Computed values

compound, symmetry, case, functional, calculated smallest direct gap [eV], measured
Hf3 O8 Sn1, "Immm, orthorhombic", on the lattice of Ti3SnO8, DFT (PBEsol), 3.443, -
vacancy-ordered double perovskite Cs2TeCl6, -, -, HSE06@PBE, 3.626, -
In2Al2P3Sb, Amm2, -, r2SCAN meta-GGA, 0.418, -
SnSiO4, P2, -, GLLB-SC, 5.600, -
B1 YN, -, -, B3LYP, 2.078, "smallest direct gap 1.45 eV (powder, optical absorption edge)"
tetragonal ZrO2, -, -, PBE0@PBE, 6.884, "ZrO2 (tetragonal, P42/nmc): smallest direct gap 5.87 eV (film, nanostructure, 5 nm layers in Al2O3 nanolaminate, Al2O3 absorption subtracted, optical transmission and reflection)"
Al2 As1 In1 P2, "P3m1, trigonal", -, HSEsol, 1.661, -
B1 Sb1, -, 2D slab, DFT-LDA, 0.287, -
Ba2 Bi1 O6 Ta1, "Fm-3m, cubic", -, HSEsol, 3.554, "Ba2 Bi1 O6 Ta1 (R-3): band gap 3.2 eV (film, 40 nm, optical absorption)"
In4 S3 Se1, "P-3m1, trigonal", "+2% biaxial strain in the (0001) plane, other dimensions held", r2SCAN+D3(BJ), 0.867, -
O6 Pb2 Ti1 Zr1, "P4mm, tetragonal", -, PBE+U, 2.932, -
YSc2GaN4, P1, -, LAK, 1.351, -